Comparing methods with experiment: lattice constant a

In6WO12 (R-3). Calculations give 9.517 Å with DFT-HSE06, 9.65 Å with DFT-PBE, 9.536 Å with DFT-r2SCAN and 9.512 Å with DFT-PBEsol. Measurements give 9.48 Å (rhombohedral, powder, X-ray diffraction), 9.494 Å and 9.472 Å (diffraction).

Rh5B4 (P63/mmc). Calculations give 3.321 Å with DFT-r2SCAN and 3.314 Å with DFT-PBEsol. Measurements give 3.306 Å (diffraction) and 3.306 Å (hexagonal).

LaC2 (Fm-3m). Calculations give 5.994 Å with DFT-r2SCAN. Experiment gives 6.011 Å (β, cubic KCN type, high-temperature phase).

LuIrSn (P-62m). Calculations give 7.471 Å with DFT-r2SCAN. Measurements give 7.45 Å (Fe2P type).

Mo4GaSe8 (F-43m). Calculations give 10.29 Å with DFT-PBE, 10.12 Å with DFT-PBEsol and 10.24 Å with DFT-r2SCAN. In the lab it is 10.16 Å (diffraction), 10.202 Å (300 K, diffraction) and 10.177 Å (lacunar spinel, powder XRD Rietveld refinement).

Yb5Au3 (I4/mcm). Calculations give 7.675 Å with DFT-r2SCAN. Experiment gives 7.793 Å (diffraction).

Ba2MnB6O12 (R-3). Calculations give 7.171 Å with PBE+U. Experiment gives 7.11 Å (diffraction).

CaNi2P2 (I4/mmm). Calculations give 3.888 Å with DFT-r2SCAN and 3.865 Å with DFT-PBEsol. Experiment gives 3.916 Å.